When LiNb₈O₁₀ (I4₁/amd) is calculated with r²SCAN, the formation energy is -2.30 eV atom⁻¹.
When HgCd₃In₂As₂S₄(001) (Pm) is calculated with r²SCAN, the γ_surf is 0.34 J/m2.
When PbLaBi₃Nb₂O₁₁Te (P2₁/m) is calculated with r²SCAN, the magnetization M is 0.00 μB/atom.
When GaGePN₄(14-50) (R3) is calculated with r²SCAN (remark: may be polar), the γ_surf is 2.22 J/m2.
When HfO2 (Pa-3) is calculated with r²SCAN, the elastic shear modulus is 112 GPa and the elastic modulus (E) is 294 GPa. Experiment gives HfO2 (P21/c) a shear modulus of 109.2 GPa (powder, sonic resonance at room temperature). Experiment gives HfO2 (monoclinic, P21/c) a Young's modulus of 240 GPa (298 K).
When LiGaTiGeO₆ (P1) is calculated with r²SCAN, the formation energy is -2.38 eV atom⁻¹.
When La₄Bi₂O₃(100) (P4₂/nnm) is calculated with r2SCAN+rVV10, the γ_surf is 0.88 J/m2.
We ran r2SCANh on Zn₃Si₂P₄Te (C2) and found that its magnetization M is 0.00 μB/atom.
We ran r2SCAN, from the optical spectrum on MgZr₃CN₃ (Pm-3m) and found that its intraband plasma frequency is 4.57 eV.
We ran r²SCAN on the (10-14) surface of Sc3H2S2 (R-3m) and found that its γ_surf is 1.20 J/m2.
We ran r²SCAN on CaBe2Ge2-type PrIr₂Si₂(103) and found that its γ_surf is 1.69 J/m2.
When Cs₄CuTa₃F₂₂ (P-1) is calculated with the Bethe-Salpeter equation (on r2SCAN's bands), the lowest singlet exciton binding energy from the Bethe–Salpeter equation is 4.953 eV, the energy spacing from the lowest singlet exciton (S_1) to the first nondark one is 1752 meV and the ΔE_ST is 764.9 meV.